Computed values

compound	symmetry	case	theory	remark	mean atomic volume [Å3/atom]	experiment
ordered Mg$_{0.4}$Zn$_{0.6}$S$_{0.6}$Te$_{0.4}$	R3m	uniaxial strain ε = +1% along [1$\bar{1}$00]	r²SCAN	-	24.5	-
ScGa$_{4}$AlN$_{6}$ (scandium gallium aluminum nitride)	P3m1	-	r²SCAN	-	11.7	-
Cu$_{2}$Sb (dicopper antimonide)	Fm$\bar{3}$m	-	PBEsol	-	17.7	Cu2Sb (P4/nmm): volume = 16.28 Å³/atom (diffraction)
HIrSSe	R3m	-	MACE-MPA-0 (machine-learned potential)	-	19.2	-
Sn2OF2	C2/m	-	r²SCAN+rVV10	-	18.0	volume = 18.87 Å³/atom (diffraction)
NaTlBa$_{2}$Br$_{6}$ (sodium thallium barium bromide)	R3	-	PET-OMat-S (machine-learned potential)	-	41.6	-
AgBr$_{3}$ (silver bromide)	R$\bar{3}$m	-	PBEsol	-	30.1	-
chalcopyrite CuGaTe2	I-42d	-	r²SCAN+D3(BJ)	-	26.8	-
As5P3	P3m1	-	LDA	doubtful: it relaxed to a cell whose proportions differ from the given one's by over 8%	20.8	-
LaTaAsO	P4/nmm	-	r²SCAN	-	19.4	-
Ca3ZnO4	Cmmm	-	r²SCAN	-	12.7	-
MgPb$_{3}$S$_{3}$Se	R3m	-	HSE06	-	24.9	-
Sr-Pd-Al compound SrPdAl$_{3}$	I4mm	-	r²SCAN	-	20.9	-
ScInAl2N4	P2/m	+1% biaxial strain in the (001) plane	r²SCAN	-	10.3	-
zinc-blende Si$_{0.5}$Ge$_{0.5}$	-	biaxially strained by +2.4% in the (110) plane	r²SCAN	-	22.1	-
Sb3AlNAs3	Cm	-	r²SCAN	doubtful: it relaxed to a cell whose proportions differ from the given one's by over 8%	26.0	-